Task: estimate the PBE+D3 result for a 2D slab of Al₂BN₃ (+1% in-plane biaxial strain).
Answer: calculated bandgap energy 3.63 eV

Task: estimate the RPBE result for Ba₃GeS₄ (space group Pm-3m, #221).
Answer: volume 32.1 Å³ per atom

Task: estimate the GFN1-xTB (tight binding) result for InGaN₂ (space group P3m1, #156) (biaxially strained by +1% in the (0001) plane).
Answer: lowest ω_opt(Γ) (< 0 if imaginary) 78.72 cm-1

Task: estimate the mBJ result for CaVAsO₆ (space group Cm, #8) (biaxially strained by +1% in the (001) plane) (remark: doubtful).
Answer: effective mass of electrons 8.12 m0

Q: What does WC give for ZrTiN₂ (space group P-6m2, #187) (initialized in the P3m1 phase) (remark: doubtful: it includes the strain energy of another functional's geometry)?
A: The E_form is -1.81 eV/atom.

Task: estimate the PET-OMAD-S (machine-learned potential) result for CsNaCl₂ (space group Cmcm, #63).
Answer: E_form -1.90 eV/atom

Task: estimate the GGA-PBEsol result for EuSrAsI (space group R3m, #160).
Answer: maximum site-projected spin moment 6.600 μ_B

Q: What does DFT-LDA give for CdHgH3F (space group Amm2) (remark: doubtful: it includes the strain energy of another functional's geometry)?
A: The E_form is -0.28 eV/atom.

Q: What does RPBE give for face-centered cubic tin?
A: The density of states at the Fermi level is 0.557 states/eV per atom and the ⟨vF⟩ is 14.50 10⁵ m/s.

Task: estimate the GGA-PBEsol result for WO₃ (tungsten(VI) oxide) (space group Pm-3m, #221).
Answer: lowest ω_opt(Γ) (< 0 if imaginary) -247.9 cm-1

Task: estimate the PBE+D3(BJ) result for γ-GaSe (space group R3m) (+0.75% biaxial strain in the (0001) plane).
Answer: calculated minimum direct band gap 0.610 eV
When unstrained GaSe (R3m) is measured, the band gap is 2.0 eV.

Q: What does DFT-LDA give for Ni₂GeSi (space group P2₁/c, #14) (remark: doubtful: it includes the strain energy of another functional's geometry)?
A: The E_form is -0.46 eV/atom.

Task: estimate the PW91 result for WVO₄ (space group I-4m2, #119).
Answer: net magnetization 0.42 μB per atom

Task: estimate the PET-OMat-S (machine-learned potential) result for NiAs-type vanadium phosphide.
Answer: volume 13.3 Å³ per atom
Experimentally, it has a volume of 13.62 Å³/atom (diffraction).

Task: estimate the TPSS result for BaTaPO2 (space group P4/mmm).
Answer: volume 17.3 Å³ per atom

Q: What does AM05 give for rhombohedral bismuth (-3% uniaxial strain parallel to [1-100]) (remark: doubtful)?
A: The density of states within about 0.2 eV of the Fermi energy is 0.105 states/eV per atom.

Task: estimate the rev-vdW-DF2 result for ZrReS₂Se₂ (space group P-6m2, #187) (keeping the WReS₂Se₂ lattice).
Answer: calculated bandgap energy 0.00 eV

Q: What does GGA-PBEsol give for LiMnO2 (space group P-1)?
A: The net magnetization is 0.00 μB per atom.

Q: What does revTPSS give for CaZrPd₄P₄ (space group C2/m, #12)?
A: The density of states within about 0.2 eV of the Fermi energy is 0.339 states/eV per atom.

Q: What does rev-vdW-DF2 give for FeZnTe₂ (space group P-4m2, #115) (+2.4% uniaxial strain parallel to [110])?
A: The maximum site-projected spin moment is 2.715 μ_B, the E(ε) − E(0) is 0.863 meV/atom and the uniaxial stress (+ tensile, − compressive) is 0.510 GPa.

Q: What does PET-OMat-S (machine-learned potential) give for WN (space group P63/mmc) (+3% biaxial strain in the (0001) plane)?
A: The volume is 10.7 Å³ per atom.
Measurements on unstrained WN (P-6m2) find a volume of 10.23 Å³/atom (diffraction).

Q: What does MACE-MPA-0 (machine-learned potential) give for V₆PtPd (space group Pm-3, #200)?
A: The E_form is -0.28 eV/atom.

Q: What does rev-vdW-DF2 give for B₂O₃ (boron trioxide) (space group R-3c, #167) (biaxially strained by +3% in the (0001) plane)?
A: The E(ε) − E(0) is 16.80 meV/atom and the half-trace of the in-plane stress tensor (compression negative) is 8.814 GPa.

Task: estimate the rSCAN result for zinc-blende aluminum nitride.
Answer: energy difference ΔE with respect to the wurtzite phase 24.29 meV/atom

Task: estimate the GGA-PBE result for KScPb2O6 (space group Amm2).
Answer: volume 16.0 Å³ per atom

Q: What does PET-MAD-S 1.6+D3(BJ) (machine-learned potential) give for Hf₅S₂Se₈ (space group P-3m1, #164) (P-3m1-type order, 20% pairs of dissimilar atoms)?
A: The relative energy vs. P3m1 ordering is 0.165 meV/atom.

Q: What does GGA-PBE give for TbNi₄Sb₁₂ (space group Im-3, #204)?
A: The unit-cell edge length a is 9.310 Å.

Task: estimate the PET-MAD-S 1.6 (machine-learned potential) result for CdHgS₂ (space group P3m1, #156) (+2% uniaxial strain parallel to [0001]).
Answer: E(ε) − E(0) 1.903 meV/atom and uniaxial stress (+ tensile, − compressive) 1.211 GPa

Task: estimate the GGA-PBEsol result for PdMn (space group P4/mmm, #123) (keeping the NiMn lattice) (remark: doubtful).
Answer: ⟨vF⟩ 4.622 10⁵ m/s

Task: estimate the GW (G₀W₀@PBEsol) result for Bi₂Te₂Se (space group R3m, #160).
Answer: calculated minimum direct band gap 0.606 eV
When Bi2Te2Se (R-3m) is measured, the band gap is 0.3 eV.

Task: estimate the GGA-PBEsol result for HfZrMo4 (space group F-43m) (at 10 GPa).
Answer: unit-cell edge length a 7.403 Å, crystal density 10.70 g/cm3, mean nearest-neighbor separation 2.768 Å, shortest bond length from Zr to its first coordination sphere 3.069 Å, maximum first-shell bond length around zirconium 3.206 Å and dilatation ΔV/V -4.345 %

Task: estimate the SCAN result for Na₃Cu₂ (space group P4/mmm, #123) (at p = 2 GPa).
Answer: calculated bandgap energy 0.00 eV